First-principles data

Within MS2, rhombohedral perovskite LaCoO₃ (+0.5% (0001) biaxial strain) is found to have a cell volume per atom of 11.0 Å^3/atom. Measurements on unstrained LaCoO3 (Pm-3m) find a volume of 11.15 Å³/atom (diffraction).